According to PBEsol, MgO (+1.6% biaxial strain parallel to (001)) (remark: without LO-TO splitting) has an ω_max(Γ) of 429 cm⁻¹. In experiments on unstrained MgO (rocksalt, Fm-3m), the highest zone-centre phonon is 401 cm⁻¹ (powder, IR absorption). At the PBEsol level, Mg2Cd3Sn3O8 (space group C2) shows an atomic volume of 14.7 Å³/atom. At the PBEsol level, B12GeC2 (space group Cm) shows a minimum distance from Ge to its nearest neighbors of 1.967 Å and a longest center-to-vertex distance in the Ge coordination polyhedron of 2.115 Å. According to rev-vdW-DF2, TaMo7 (space group C2/m) (under 4 GPa pressure) has an electronic density of states near the Fermi level (within about 0.2 eV) of 0.560 states/eV per atom. According to r²SCAN, Ta5W2C7 (space group R-3m) (-1% uniaxial strain along [1-100]) has a cell length c of 53.89 Å, a ρ of 14.83 g/cc, a mean NN distance of 2.196 Å, a minimum distance from C to its nearest neighbors of 2.155 Å, a longest center-to-vertex distance in the C coordination polyhedron of 2.241 Å and a ⟨ε_⊥⟩ of 0.278 %. At the PBEsol level, Ga7AlAs8 (space group P-4m2) (remark: without LO-TO splitting) shows an ω_max(Γ) of 380 cm⁻¹. According to PBEsol, BaSrRu2O6 (space group Amm2) has a longest center-to-vertex distance in the Ba coordination polyhedron of 2.689 Å. According to PBE, FeCoNi (space group Imm2) (+1% biaxial strain in the (001) plane) has a calculated VBM–CBM gap of 0.00 eV. According to LDA, Mo4IrPt3 (space group Pmm2) (-2.25% biaxial strain parallel to (001)) has a longest center-to-vertex distance in the Mo coordination polyhedron of 2.828 Å and a lattice strain perpendicular to the (001) planes of 1.633 %. According to PBE+U, LiMn5F12 (space group Cmmm) has a lattice constant a of 6.832 Å, a unit-cell edge length b of 6.933 Å and a cell length c of 9.850 Å. According to PBE, WP (space group P-6m2) has an electronic density of states near the Fermi level (within about 0.2 eV) of 0.403 states/eV per atom and a mean carrier speed at the Fermi energy of 6.540 10⁵ m/s. According to PBEsol, LuAgS2 (space group I41/amd) (+1.6% biaxial strain parallel to (100)) has a cell length c of 11.69 Å, a ρ of 7.007 g/cc, a mean NN distance of 2.652 Å, a minimum distance from Lu to its nearest neighbors of 2.626 Å, a longest center-to-vertex distance in the Lu coordination polyhedron of 2.705 Å and a lattice strain perpendicular to the (100) planes of -1.176 %. At the PBEsol level, cubic BaSnO3 (space group Pm-3m) (started as P4mm) shows an enthalpy of formation of -2.26 eV/atom. According to PBEsol, PdAs (space group Cmc21) has a ρ of 8.883 g/cc, a mean NN distance of 2.487 Å, a lattice constant a of 11.46 Å, a unit-cell edge length b of 6.426 Å, a cell length c of 5.523 Å and an average of the 8 shortest interatomic distances from the Pd site of 2.671 Å. According to rev-vdW-DF2, Ge3C (space group R3m) has an electronic density of states near the Fermi level (within about 0.2 eV) of 0.143 states/eV per atom, a modulus of rigidity (Hill average) of 50.09 GPa, a VRH-averaged elastic modulus E of 124.3 GPa, an elastic modulus C11 of 138.6 GPa, an elastic modulus C12 of 54.52 GPa and an elastic modulus C13 of 35.89 GPa. At the LAK level, MnCuP (space group Pnma) shows an electronic density of states near the Fermi level (within about 0.4 eV) of 0.507 states/eV per atom, a spin polarisation of the electronic states near the Fermi level of -13.87 % and a maximum site-projected spin moment of 2.981 μB.